First-principles data

Compound & Symmetry & System & Functional & Remark & Result & experiment \\
\hline
C3 N4 Zr7 & #12 & biaxially strained by -0.8% in the (001) plane & DFT (PBE) & - & lattice constant a 14.22 angstrom; b-axis length 3.260 angstrom; c-axis lattice parameter 8.069 angstrom; D_calc 6.987 g cm⁻³; mean nearest-neighbour distance 2.300 angstrom; shortest N–X distance (X in the first shell) 2.303 angstrom & - \\
Cu3 Ga1 N1 & #221 & at 10 gigapascals & DFT (PBE) & - & average volume per atom 12 Å³ per atom & - \\
Al2 Ga1 & #164 & biaxially strained by +2.4% in the (0001) plane & DFT (PBEsol) & - & density of electronic states g(E) within roughly 0.2 eV on either side of the Fermi level 0.379 states/eV per atom; mean carrier speed at the Fermi energy 13.99 10⁵ m/s & - \\
Nb2 O8 Ti1 V1 & #8 & biaxially strained by -2.4% in the (001) plane & DFT (PBEsol) & - & density of electronic states g(E) within roughly 0.4 eV on either side of the Fermi level 0.376 states/eV per atom; degree of spin polarisation around EF 63.99 %; largest atomic spin magnetic moment 1.201 Bohr magnetons; ΔE vs. the undeformed cell 14.97 meV atom⁻¹; average in-plane stress (tensile positive) -8.184 GPa & - \\
Ga7P4As3 & R3m & - & DFT (PBE) & - & formation enthalpy -0.4 eV/atom & - \\
KNO3 & R3m & +3% uniaxial strain along [1-100] & HSE06@PBE & - & calculated bandgap energy 5.1 eV & - \\
InAlN2 & P3m1 & +1.5% biaxial strain in the (0001) plane & DFT (PBE) & doubtful & mean high-frequency relative permittivity 6.431; directionally averaged long-wavelength refractive index 2.536 & - \\
Mn2 Mo1 O7 Ti1 & #8 & - & DFT (PBEsol) & - & average volume per atom 13 Å³ per atom & - \\
Ga1 S2 Se1 Ti2 & #5 & - & DFT (PBEsol) & - & lattice constant a 7.487 angstrom; b-axis length 5.932 angstrom; c-axis lattice parameter 4.643 angstrom; D_calc 5.262 g cm⁻³; mean nearest-neighbour distance 2.469 angstrom; β (conventional cell) 109.2 deg & - \\
wurtzite InN & P63mc & - & r2SCAN+D3(BJ) & - & elastic stiffness c44 50.80 GPa; Poisson's ratio (Hill) 0.325; Vickers hardness HV from an empirical formula 8.541 GPa; speed of sound (longitudinal, polycrystalline) 5.621 km s⁻¹; polycrystalline transverse sound velocity 2.863 km s⁻¹; θD from the mean sound velocity 383.1 K & Vickers hardness = 11.2 GPa, Debye temperature = 674 K (300 K); InN (P63mc): C44 = 55 GPa (film, grazing-incidence inelastic x-ray scattering) \\
AuAg2CuIn12 & Pmm2 & +0.8% biaxial strain in the (100) plane & DFT (PBEsol) & - & density of electronic states g(E) within roughly 0.4 eV on either side of the Fermi level 0.353 states/eV per atom; average in-plane stress (tensile positive) 0.496 GPa & - \\
quartz (SiO2) & #152 & biaxially strained by +2.25% in the (0001) plane & HSE06@PBE & - & calculated bandgap energy 7.5 eV & unstrained SiO2 (quartz, P3121): band gap = 9.0 eV (approximate) \\
Fe7 Pd1 & #65 & +2% [100] uniaxial strain, lateral dimensions fixed & DFT-LDA & - & net magnetization 2.2 Bohr magnetons per atom & - \\
Be2 Bi1 I1 & #156 & - & DFT-LDA & doubtful & elastic stiffness c44 14.77 GPa; Poisson's ratio (Hill) 0.293 & - \\
Ca6 Ga1 N5 & #193 & lattice parameters set to Sr6GaN5 values & r2SCAN+D3(BJ) & - & elastic stiffness c13 -14.10 GPa; elastic stiffness c33 118.2 GPa; elastic stiffness c44 2.88 GPa; Poisson's ratio (Hill) 0.269 & - \\
rock-salt TiN & Fm-3m & - & DFT (PBEsol) & - & density of electronic states g(E) within roughly 0.2 eV on either side of the Fermi level 0.405 states/eV per atom; mean carrier speed at the Fermi energy 7.284 10⁵ m/s; VRH shear modulus G 198.9 GPa; aggregate Young's modulus Y (VRH) 489.9 GPa; elastic stiffness c11 644.4 GPa; elastic stiffness c12 134.0 GPa & shear modulus = 173 GPa (Brillouin scattering), Young's modulus = 350 GPa, C11 = 625 GPa (cubic), C12 = 171 GPa (cubic) \\
La3 Si2 & #127 & at 1 gigapascals & RPBE & - & density of electronic states g(E) within roughly 0.2 eV on either side of the Fermi level 1.135 states/eV per atom & - \\
perovskite LaScO3 & - & biaxially strained by +2% in the (001) plane & DFT (PBE) & - & reciprocal of the direction-averaged inverse hole effective mass 1.593 m_e & - \\
TaNbC2 & P-6m2 & - & revPBE & - & average volume per atom 13 Å³ per atom & - \\
Cu2 In1 Ir1 & #160 & at 2.5 gigapascals & DFT (PBEsol) & - & average volume per atom 14 Å³ per atom & - \\
Al1 Bi2 Fe1 O6 & #12 & at 2 gigapascals & PBE+U & doubtful: the result may owe much to the strain of another method's geometry & density of electronic states g(E) within roughly 0.2 eV on either side of the Fermi level 0.032 states/eV per atom; degree of spin polarisation around EF 36.25 %; largest atomic spin magnetic moment 4.217 Bohr magnetons & - \\
Fe2 Mn1 Ni3 & #10 & - & PW91 & - & density of electronic states g(E) within roughly 0.2 eV on either side of the Fermi level 0.778 states/eV per atom; degree of spin polarisation around EF -25.30 %; largest atomic spin magnetic moment 3.092 Bohr magnetons & - \\
Ge3Si & P3m1 & - & DFT (PBEsol) & - & lattice constant a 3.965 angstrom; c-axis lattice parameter 13.01 angstrom; D_calc 4.610 g cm⁻³; mean nearest-neighbour distance 2.425 angstrom; shortest Ge–X distance (X in the first shell) 2.405 angstrom; maximum distance from Ge to its first-shell neighbors 2.470 angstrom & - \\
N1 Y1 & #194 & - & PET-MAD-S 1.6 (machine-learned potential) & - & formation enthalpy -1.9 eV/atom & N1 Y1 (fcc, Fm-3m): formation enthalpy = -71.5 kcal/mol (298 K) \\